First-principles data

- Fe3 Pd1 (space group Pm-3n, cubic), double counting: fixed, bands: r2scan, kelvin: 600: r2SCAN+DMFT at 600 K with a fixed double counting magnetic ions' share of the states at the poorer edge of the gap by DMFT, taken as 0 if there is no gap or a wide band sets it 0.00 %, mean lasting moment of the Fe atoms by DMFT 2.26 μB
- Au1 Se3 V1 (space group Pm, monoclinic): r2SCAN+rVV10 (remark: the magnetic order is undecided) largest atomic moment 1.09 μB, magnetisation 0.10 T, lead of parallel spins over the best other order 0.0 meV per magnetic atom
- In1 S5 Ta1 Tl2 (space group P-1, triclinic): DFT (r2SCAN) density 5.34 g/cm³, energy above competing phases 54 meV/atom, cohesive energy 4.05 eV/atom
- Co1 P4 Sr5 (space group Pnma, orthorhombic): DFT (r2SCAN) formation energy -1.14 eV per atom
- Cr1 Ga3 Te6 (space group P-31m, trigonal): PET-OMat, harmonic, on a structure that the potential relaxed and DFT didn't lowest optical phonon at Γ (negative if imaginary) by a learned potential 24 cm⁻¹, highest phonon at Γ without the LO shift by a learned potential 239 cm⁻¹, lowest phonon among the waves that double the cell (negative if imaginary) by a learned potential 6 cm⁻¹, most imaginary phonon (negative, or 0 if there is none) by a learned potential 0 cm⁻¹, top of the phonon spectrum by a learned potential 240 cm⁻¹, mean phonon frequency by a learned potential 121 cm⁻¹
- pyrite-type CoSe2, compare: elements: DFT (LDA) volume in LDA 15.30 Å³ per atom, formation energy in LDA -0.413 eV per atom, largest moment on an atom in LDA 0.00 μB [expt.: volume 16.76 Å³/atom (diffraction), formation enthalpy -92.5 kJ/mol, or -0.32 eV/atom (298.15 K, from cell measurements at 343 to 431 K, electrochemical cell)]
- B1 O1 Ti3 (space group Pnma, orthorhombic), (301) surface plane: DFT (r2SCAN) surface energy 2.50 J/m²
- Ga1 Li1 N2 Zn1 (space group P63mc, hexagonal): DFT (r2SCAN) volume 10.9 Å³ per atom
- Bi1 Fe2 O6 Sb1 (space group Cm, monoclinic): r2SCAN+U largest altermagnetic splitting 0.24 eV, mean altermagnetic splitting 0.064 eV, lead of the best altermagnetic order over the best other 8.4 meV per magnetic atom
- Bi3 In3 Na2 (space group P3m1, trigonal), (01-12) surface plane: DFT (r2SCAN) surface energy 0.32 J/m²
- As3 Ba3 Hg2 Mn3 (space group P4/nmm, tetragonal): DFT (r2SCAN) volume 26.9 Å³ per atom
- B3 K2 Na3 (space group P-4m2, tetragonal): DFT (r2SCAN) volume 31.9 Å³ per atom
- Ti4Al2N (space group P-3m1): SCAN density 4.17 g/cm³, states at Fermi level 0.51 per eV per atom
- Mo1 O6 W1 (space group P212121, orthorhombic): hybrid DFT (HSE06) computed least direct gap 4.36 eV, density 4.63 g/cm³, energy above competing phases 20 meV/atom
- I6 Na2 Te1 (space group P-31c, trigonal): r2SCAN+rVV10 shear modulus 7 GPa, Young's modulus 17 GPa
- LiBi2OsO6 (space group R3), (0001) surface: DFT (r2SCAN) (remark: may be polar) surface energy 0.76 J/m²